PBE0 run on cotunnite (PbCl2) finished: formation energy from the elements = -1.2 eV atom⁻¹ [measured: formation enthalpy -85.9 kcal/mol (single crystal, 298 K, emf)]
BEEF-vdW run on B2 TiFe finished: unit cell dimension a = 2.959 angstrom [measured: a = 2.976 Å (superlattice lines not definitely detectable, X-ray diffraction)]
r2SCAN+D4 run on columbite-(Mn) (MnNb2O6) finished: unit cell dimension a = 14.365 angstrom, b-axis length = 5.747 angstrom, c = 5.059 angstrom [measured: a = 14.424, b = 5.761, c = 5.084 Å (diffraction, on the paper's own axes)]
r2SCAN0 run on alpha-As2Te3 finished: calculated Eg = 1.2 eV [measured: band gap 1.0 eV (298 K)]
rev-vdW-DF2 run on cubic Laves phase LaAl2 [Fd-3m] finished: bulk modulus = 69 GPa [measured: bulk modulus 69 GPa]
LDA run on LuNi2B2C [I4/mmm] finished: atomic volume = 10 Å³/atom
BLYP run on Na2Ti2Sb2O [I4/mmm] finished: formation energy from the elements = -1.1 eV atom⁻¹
vdW-DF-cx run on PrScO3 [Pnma] finished: formation energy from the elements = -3.6 eV atom⁻¹